Computed values

## ScGe2 [Cmcm], (100) surface, 3.9 Å film
BEEF-vdW results
calculated energy gap: 0.0 eV
measured: bulk ScGe2 (Cmcm): band gap = 0 eV (a metal, no gap)